DFT results

HSE06 gives a Fe-on-Ni substitution in cubic HfCoNiIn intermetallic [F-43m] (1 out of 8) a substitution energy of 2.00 eV.
r²SCAN gives neutral Sb on the Zr site (site 1 of 2) in tetragonal zirconium platinum antimonide Zr3Pt4Sb4 [I-42m] (supercell size: 33 atoms) a mean outward shift of the defect site's first shell of neighbours of -0.007 Å and a largest shift of a host atom of 0.129 Å.
Measurements on bulk ZrTiO4 (alloy, Pbcn) find a band gap of 3.65 eV (diffuse reflectance at room temperature). HSE06 predicts that monoclinic zirconium titanium oxide ZrTiO4 (0 0 1) [C2/m] (21.7 Å slab) has a computed smallest direct gap of 4.313 eV.
Experiment gives undoped HfS1.6Se0.4 (alloy, P-3m1) a band gap of 1.73 eV (300 K, optical absorption edge). r2SCAN+D3(BJ)-ATM gives a neutral Se-on-S antisite (site 8 of 8) in Hf5S8Se2 [P3m1] (45-atom cell) a computed widest gap near the Fermi level of 0.944 eV and a computed gap between filled and empty levels of 0.944 eV.
r2SCAN+rVV10 predicts that the (100) surface of NaCoF3 [Pnma] (8.4 Å film) (remark: not the ground state; doubtful: it includes the strain energy of another functional's geometry) has a surface energy of 0.76 J/m².
r2SCAN+SOC gives the (10-10) surface of LuRhSn [P-62m] (6.5 Å film) a density of states within about 0.2 eV of the Fermi level of 0.723 states/eV per atom.
r2SCAN+rVV10 predicts that tetragonal potassium silver carbide KAgC2 (1 1 0) [P4/mmm] (6.0 Å slab) has a surface energy of 0.24 J/m².
GAM gives monoclinic gallium aluminum phosphide GaAlP2 (0 0 1) [P2_1/m] (19.3 Å slab) an electron affinity of 3.64 eV.
r²SCAN gives monoclinic Cd5SSe2Te2 [Cm] a computed widest gap near the Fermi level of 0.923 eV and a computed gap between filled and empty levels of 0.923 eV.
GGA-PBEsol predicts that tetragonal silver copper aluminum selenide AgCuAl2Se4 (1 0 0) [I-42m] (5.6 Å slab) has an electron affinity of 4.82 eV.
r²SCAN gives neutral Ga on the Pt site (site 1 of 4) in tetragonal calcium platinum gallium phosphide Ca2Pt7GaP3 [I-4m2] (26-atom cell, μi = μi(pure element)) a formation energy of 0.93 eV.
r2SCAN+D3(BJ) gives a Nb-on-Ga substitution in β-GaSe (1 out of 16) a net spin moment of the cell of 2 μB and a largest spin moment on one atom of 1.347 μB.
WC gives cubic strontium lead oxide Sr3PbO4 [Pm-3m] a formation energy of -2.53 eV per atom.
GGA-PBEsol gives rhombohedral indium gallium phosphide InGa4P5 (11-20) [R3m] (3.9 Å slab) an electron affinity of 3.79 eV.
GGA-PBEsol gives Mg6ZnGa [Amm2] a density of states within about 0.4 eV of the Fermi level of 0.385 states/eV per atom.
r²SCAN gives tetragonal potassium lithium selenide KLiSe [P4/nmm] a bulk modulus of 27 GPa.
GGA-PBEsol gives a Hg-on-In substitution in tetragonal MgSc2In intermetallic [P4/mmm] (1 out of 8) a density of states within about 0.4 eV of the Fermi level of 0.890 states/eV per atom.
GGA-PBEsol predicts that RbHgBr3 [C2/m] has a hole mass (harmonic mean over directions) of 0.945 m_e, a shear modulus (Hill average) of 4.31 GPa, a Young's modulus (Hill average) of 11.23 GPa, a Poisson's ratio (Hill average) of 0.304 and a longitudinal speed of sound in a polycrystal of 1.778 km/s.
In experiments on Sn2S3 (Pnma), the ionisation energy is 4.66 eV (single crystal, 300 K, XPS). HSE06 gives a nanosheet of monoclinic tin sulfide Sn2S3 [P2_1/m] (1L nanosheet) an ionization energy of 6.12 eV.
r²SCAN predicts that a Sb-on-Te substitution (site 3 of 4) in trigonal Cd2ZnSeTe2 [P3m1] (1 out of 16) (remark: doubtful: the moment doesn't fit the electron count, so bands are partly filled on this k-mesh) has a net spin moment of the cell of 0.556 μB and a largest spin moment on one atom of 0.150 μB.
PET-OMat-S+D3(BJ) (machine-learned potential) gives tetragonal Be2SnSiP4 [I-4] a formation energy of -0.30 eV per atom.
GGA-PBEsol gives the (100) surface of SrPtZn [P4/nmm] (8.7 Å film) a work function of 3.19 eV.
HISS predicts that the (11-20) surface of InGa3P3As [R3m] (5.9 Å film) has an electron affinity of 4.67 eV.
HSE06 predicts that trigonal rubidium mercury bismuth bromide RbHgBiBr6 (11-20) [P312] (3.7 Å slab) has a surface energy of 0.10 J/m².